First-principles data

crystal & space group & system & experimental value & theory & remark & result \\
\hline
Sc3P2Se & P63/mmc & - & - & r2SCAN & - & real part of the dielectric function at 633 nm 6.0; imaginary part of the dielectric function at 633 nm 7.2 \\
CaCuAs & P-6m2 & - & - & r2SCAN & metallic, and in good metals electrons carry most of the heat & ratio of bulk to shear moduli (K/G) 1.63; compressional wave velocity 5.13 km s⁻¹; transverse acoustic velocity 2.98 km s⁻¹; average sound velocity 3.31 km s⁻¹; θ_Debye 362 K; minimum phonon thermal conductivity 0.83 W/m-K \\
orthorhombic intermetallic La3ZnSn2 & Pnma, #62 & - & - & r2SCAN & - & formation energy per atom -0.78 eV atom⁻¹ \\
GaGeAt & Cmcm & - & - & r2SCAN+rVV10 & - & volume 31.1 Å3/atom \\
K2MgPt2O6 & C2/m & - & - & r2SCAN & - & magnitude of the Mg quadrupole coupling constant 6.95 MHz; maximum magnesium nuclear quadrupole resonance (NQR) frequency 2.09 MHz \\
monoclinic Cl4PdS & C2/c, #15 & - & - & r2SCAN+rVV10 shifted to the HSE06 gap & - & refractive index n for 589 nm light polarised at 31° to the c axis 1.31; index of refraction for b-polarized light (589 nm) 1.42; n (λ = 589 nm, E at 45° to a) 1.81 \\
L21 AlFe2Nb & - & 57Fe Mössbauer parameters & - & r2SCAN & - & δ(Fe) relative to α-Fe 0.02 mm/s; Mössbauer quadrupole splitting of iron 0.00 mm/s \\
RhGeRuO6 & P42nm & - & - & HSE06 & - & calculated smallest direct band-gap energy E_g,dir 1.13 eV \\
monoclinic AsF3I & Pc, #7 & - & - & r2SCAN+rVV10 & - & lightness (L*) 54; a* coordinate in CIELAB color space -3; b* 6; C*_ab 7 \\
trigonal potassium lithium copper fluoride (K3LiCu2F9) & P-3m1, #164 & - & - & r2SCAN & - & electron occupation of the 3p subshell per potassium atom 6.0; VBM-referenced center of mass of the occupied K 3p partial DOS -11.08 eV; electron occupation of the 3d subshell per copper atom 8.9; VBM-referenced center of mass of the occupied Cu 3d partial DOS -3.39 eV; electron occupation of the 2p subshell per fluorine atom 5.7; VBM-referenced center of mass of the occupied F 2p partial DOS -3.35 eV \\
monoclinic intermetallic Sr3Pd3Zn & C2/m, #12 & - & - & r2SCAN & - & volume 25.3 Å3/atom \\
tetragonal strontium gallium silicide (SrGa2Si2) & I4/mmm, #139 & - & - & r2SCAN & - & formation energy per atom -0.26 eV atom⁻¹ \\
orthorhombic hafnium monosilicide (HfSi) & Cmcm, #63 & - & HfSi (Pnma): volume 16.97 Å³/atom (diffraction) & r2SCAN & - & volume 16.9 Å3/atom \\
monoclinic mercury iron oxide (HgFeO3) & P2_1/m, #11 & - & - & r2SCAN+U+rVV10 & - & average electron effective mass 0.47 m0 \\
monoclinic rubidium potassium scandium fluoride (Rb2KScF6) & P2_1/c, #14 & - & - & r2SCAN & - & Rb-site V_zz -2.14 ×10²¹ V/m²; Rb quadrupolar asymmetry parameter η_Q 0.65; magnitude of the Rb quadrupole coupling constant 6.92 MHz; maximum rubidium nuclear quadrupole resonance (NQR) frequency 3.69 MHz; K-site V_zz 0.29 ×10²¹ V/m²; K quadrupolar asymmetry parameter η_Q 0.28 \\
AgPuF6 & R-3 & - & - & r2SCAN shifted to the HSE06 gap & - & refractive index in the long-wavelength limit 1.95; electronic dielectric constant 3.80; n(589 nm) 2.98; birefringence Δn at long wavelengths 0.134; Δn(589 nm) 0.570; photon energy hν at the 1 per micron onset of direct absorption 2.13 eV \\